Calculations on a free-standing 2D crystal of hexagonal HfS2 (P63/mmc) (1 ML) with rev-vdW-DF2 yield an ionization energy of 7.07 eV.
With SCAN, we obtain for the (11-20) surface of rhombohedral ordered Cd0.2Zn0.8Se (R3m) (slab thickness = 8.1 Å) an ionization energy of 5.98 eV.
In the lab, SnO2 (P42/mnm) shows an ionisation energy of 8.6 eV. With DFT (PBEsol), we obtain for the (1 0 0) surface of columbite-type SnO2 (slab thickness = 4.7 Å) an ionization energy of 7.90 eV.
In experiments on CsI (Pm-3m), the ionisation energy is 6.4 eV (photoemission threshold). With DFT (PBE), we obtain for the (110) surface of CsCl-type CsI (Pm-3m) (9.9 Å film) an ionization energy of 4.91 eV.
Calculations on the (11-20) surface of rhombohedral SnPbSSe (R3m) (slab thickness = 6.3 Å) with DFT (PBEsol) yield an ionization energy of 4.27 eV.
Calculations on the (11-20) surface of rhombohedral BiTlSeTe (R3m) (slab thickness = 6.6 Å) with DFT (PBEsol) yield an ionization energy of 4.42 eV.
With RPBE, we obtain for the (1 0 0) surface of orthorhombic SnPb2Se3 (Immm) (slab thickness = 10.7 Å) (remark: doubtful: the k-points may have missed a band edge, or a crossing of bands) an ionization energy of 3.82 eV.
Calculations on the (11-20) surface of rhombohedral ordered Si0.5Ge0.25Sn0.25 (R3m) (d_slab = 4.1 Å, hydrogen termination) with DFT (PBEsol) yield an ionization energy of 5.00 eV.
Calculations on the (0 0 1) surface of orthorhombic ordered Sn0.5Si0.5 (Pmma) (d_slab = 12.2 Å, hydrogen termination) with DFT (PBE) yield an ionization energy of 4.42 eV.
With DFT (PBEsol), we obtain for the (10-10) surface of rhombohedral ordered Si0.5Ge0.5 (R-3m) (d_slab = 5.7 Å, hydrogen termination) an ionization energy of 4.89 eV.
Calculations on a sheet of GeSb2Te4 (R3m) (1 layer) with hybrid DFT (HSE06) (remark: doubtful) yield an ionization energy of 5.34 eV.
Experiment gives GeSe0.5S0.5 (alloy, Pnma) an ionisation energy of 5.6 eV (XPS). With rev-vdW-DF2, we obtain for a free-standing 2D crystal of orthorhombic ordered GeSe0.5S0.5 (Pmc21) (3-layer-thick film) (remark: doubtful) an ionization energy of 4.62 eV.